Calculated properties

| crystal | symmetry | case | experimental value | method | mean atomic volume [Å3/atom] |
|---|---|---|---|---|---|
| alpha-quartz SiO₂ | - | - | volume = 12.56 Å³/atom (diffraction) | Vashishta (force field) | 12.6 |
| AgCoAl | I4mm, #107 | +4.5% isotropic strain within the (001) plane | - | DFT-r2SCAN | 14.0 |
| Zr₆Au₂Cu | C2/m, #12 | - | - | DFT-PBE | 20.8 |
| CoSb2 | Pnnm | - | - | MACE-MPA-0 (machine-learned potential) | 20.7 |
| TiO₂-II | Pbcn, #60 | - | TiO2 (P42/mnm): volume = 10.41 Å³/atom (diffraction) | SevenNet-0 (machine-learned potential) | 10.5 |
| ordered LiNb₀.₅Ta₀.₅O₃ | R3̄, #148 | ordered, space group R3̄, 0% unlike pairs | - | DFT-PBE | 11.5 |
| ordered GeS₀.₂₅Se₀.₇₅ | Pm, #6 | [001] axis strained uniaxially by -1% | - | rev-vdW-DF2 | 22.7 |
| PdTe₂ | Pa3̄, #205 | - | PdTe2 (P-3m1): volume = 23.90 Å³/atom (113 K, diffraction) | PET-OMat-S (machine-learned potential) | 24.9 |
| LiTaO3 | R-3c | - | LiTaO3 (R3c): volume = 10.57 Å³/atom (293 K, diffraction) | MACE-MPA-0 (machine-learned potential) | 11.0 |
| SnSi2Ge3 | P3m1 | -0.5% uniaxial strain along [1-100] | - | MACE-MPA-0 (machine-learned potential) | 24.1 |
| ordered W₀.₅Mo₀.₅O₃ | Pmm2, #25 | - | - | WC | 14.0 |
| Ga₂AsBi | P3m1, #156 | [11̄00] axis strained uniaxially by -2% | - | DFT-PBE | 28.2 |
| rhombohedral graphite (C) | R3̄m, #166 | relaxed from R3̄m polymorph 1 | volume = 8.74 Å³/atom (diffraction) | GFN1-xTB (tight binding) | 8.5 |
| MgCd₂Se₃ | P6₃mc, #186 | - | - | PET-OMAD-S+D3(BJ) (machine-learned potential) | 26.6 |
| ordered HgS₀.₂Te₀.₈ | I4/mmm, #139 | - | - | AM05 | 25.3 |
| Ba3N | P63/mcm | - | - | MACE-MPA-0 (machine-learned potential) | 46.2 |
| InF₃ | R3̄c, #167 | P = 5 GPa | InF3 (R-3c) at ambient pressure: volume = 15.19 Å³/atom (diffraction) | DFT-r2SCAN | 12.9 |
| La₂InPbSi₂ | Imm2, #44 | - | - | MACE-MPA-0 (machine-learned potential) | 27.3 |
| ordered In₀.₅Al₀.₅As₀.₅Sb₀.₅ | Pm, #6 | - | - | SevenNet-0 (machine-learned potential) | 29.7 |
| ordered Rb₀.₅K₀.₅Br₀.₅I₀.₅ | P4/mmm, #123 | - | - | PET-OMAD-S (machine-learned potential) | 41.9 |
| SnHfSiO6 | P2 | +2% biaxial strain in the (001) plane | - | DFT-PBEsol | 20.2 |
| ordered Ga₀.₄Al₀.₆N | I4̄m2, #119 | P = 6 GPa | - | DFT-PBE | 10.8 |
| Sc₂In₃AlN₆ | Cm, #8 | -2.4% isotropic strain within the (001) plane | - | MACE-MPA-0 (machine-learned potential) | 11.6 |
| MgCo₆Ge₆ | P6/mmm, #191 | -1% isotropic strain within the (101̄0) plane | unstrained MgCo6Ge6 (P6/mmm): volume = 13.27 Å³/atom (diffraction) | SevenNet-0 (machine-learned potential) | 13.1 |